Computed values

| Compound | Symmetry | System | Method | Remark | Result | expt. |
|---|---|---|---|---|---|---|
| Ag1 Ba1 Bi1 Sr1 | F-43m | +1% equibiaxial strain in (111) | PET-OMAD-S (machine-learned potential) | - | E(ε) − E(0) 1.141 meV per atom; mean biaxial stress (tension positive) 0.550 GPa | - |
| Cu2FeSnS4 | I-42m | - | LDA | not the ground state; doubtful: it includes the strain energy of another functional's geometry | formation energy per atom -0.45 eV atom⁻¹ | formation enthalpy = -417.3 kJ/mol (298.15 K, calorimetry of reaction from binary sulfides) |
| Ti8Co3Cu5 | P4mm | - | SevenNet-0 (machine-learned potential) | - | formation energy per atom -0.18 eV atom⁻¹ | - |
| ordered CsRbTe0.5Se0.5 | Imma | - | GGA-PBEsol | - | cell length a 8.377 angstrom; unit-cell parameter b 8.387 angstrom; lattice parameter c 16.69 angstrom; ρ 3.644 g/cc; mean nearest-neighbor separation 3.562 angstrom | - |
| CoAl4Ni2Cu | P4mm | - | PET-OMat-S (machine-learned potential) | - | volume per atom 12.2 Å3/atom | - |
| Cl6 Cs1 Ir1 Mg1 | P312 | - | PET-MAD-S 1.6 (machine-learned potential) | - | isotropic shear modulus μ (Hill approximation) 9.39 GPa; aggregate Young's modulus Y (VRH) 24.36 GPa; elastic constant C11 39.37 GPa; elastic constant C12 14.88 GPa; elastic constant C13 12.23 GPa; elastic constant C33 26.91 GPa | - |
| Hf1 S4 Sn3 Te4 | C2 | - | GGA-PBEsol | - | ρ 5.974 g/cc; mean nearest-neighbor separation 2.669 angstrom; cell length a 13.06 angstrom; unit-cell parameter b 7.744 angstrom; lattice parameter c 7.562 angstrom; lattice parameter β (conventional cell) 121.5 degrees | - |
| MoRu2Al6 | Fmmm | +1% biaxial strain in the (001) plane | SevenNet-l3i5 (machine-learned potential) | - | E(ε) − E(0) 1.651 meV per atom; mean biaxial stress (tension positive) 1.852 GPa | - |